Formula & Symmetry & System & experimental value & Functional & Remark & Volume [Å3/atom] \\
\hline
Ge2In2Te5 & P-3m1 & - & - & DFT (LDA) & - & 28.1 \\
In₃ScO₆ & R3 & - & - & SevenNet-l3i5+D3(BJ) (machine-learned potential) & - & 12.7 \\
Ba4HfO6 & R-3c & - & - & DFT-PBEsol & - & 18.0 \\
Si₂GeO₆ & C222 & -1.6% equibiaxial strain in (001) & - & PET-OMat-S (machine-learned potential) & - & 14.7 \\
cinnabar-type CdTe & P3121 & +1.5% biaxial strain in the (0001) plane & unstrained CdTe (F-43m): volume 34.01 Å³/atom (diffraction) & DFT (r2SCAN) & - & 31.9 \\
TaVN₂ & Imm2 & [010] axis strained uniaxially by -4.5% & - & PET-OMAD-S (machine-learned potential) & - & 9.4 \\
Pt₃NiGe₂Si₂ & Pm & [001] axis strained uniaxially by +2.4% & - & DFT (r2SCAN) & - & 15.2 \\
CoCuAl2 & P4/mmm & at 7.5 GPa & - & PET-OMat-S (machine-learned potential) & - & 11.9 \\
NiCu₄ & C2/m & - & - & DFT-PBE & - & 11.7 \\
Sr2ZrTiO6 & Pmm2 & - & - & SevenNet-l3i5 (machine-learned potential) & - & 13.8 \\
beryllium bromide & Ibam & - & volume 26.77 Å³/atom (diffraction) & PET-MAD-S 1.6+D3(BJ) (machine-learned potential) & - & 26.6 \\
NbCrCN & P3m1 & +2% equibiaxial strain in (112̄0) & - & SevenNet-l3i5 (machine-learned potential) & - & 10.3 \\
magnesium tin nitride & R3m & pressure: 10 GPa & - & SCAN & - & 13.1 \\
GeWO₅ & Pmc2₁ & - & - & PET-OMat-S (machine-learned potential) & - & 12.7 \\
GaInN₂ & P4̄m2 & - & - & DFT-PBE & - & 14.0 \\
HfMo₅CN₅ & P3m1 & - & - & DFT (r2SCAN) & - & 10.3 \\
WCrTe₄ & P6̄m2 & -2.4% equibiaxial strain in (0001) & - & rev-vdW-DF2 & doubtful: the cells may be in different spin or electronic states, so their differences needn't come from the stated change & 24.6 \\
cubic magnesium silicide & - & - & volume 21.22 Å³/atom (diffraction) & DFT-PBEsol & - & 21.1 \\
TiZrO₄ & P4̄m2 & - & - & MACE-MPA-0 (machine-learned potential) & - & 11.1 \\
CeZrNi₄ & F4̄3m & [111] axis strained uniaxially by +3% & - & SevenNet-0 (machine-learned potential) & - & 14.8 \\
MgCoAsCl & P3m1 & - & - & DFT-PBEsol & - & 20.4 \\
Ba₂SnTiO₆ & P4/mmm & +1% equibiaxial strain in (110) & - & CHGNet 0.3.0 (machine-learned potential) & - & 14.1 \\
antimony tribromide & C2/m & - & SbBr3 (P212121): volume 34.39 Å³/atom (diffraction) & r2SCAN+rVV10 & - & 33.6 \\
Cu2ZnHfS4 & I-4 & -1% uniaxial strain along [110] & - & DFT-PBEsol & - & 19.2 \\